Computed values

MnFePtNi (space group Pmmm, #47) / MACE-MPA-0 (machine-learned potential) / atomic volume 13.1 Å³ per atom
YSc3AlN5 (space group R3m, #160) / DFT (PBE) / atomic volume 11.5 Å³ per atom
Ni2CuSn (space group R3m), +1% biaxial strain in the (0001) plane / DFT (PBEsol) / atomic volume 13.0 Å³ per atom [observed: unstrained Ni2CuSn (Fm-3m): volume 13.05 Å³/atom (diffraction)]
LiLa4AuO8 (space group Cmmm, #65) / vdW-DF-cx / atomic volume 13.9 Å³ per atom [observed: volume 14.80 Å³/atom (diffraction)]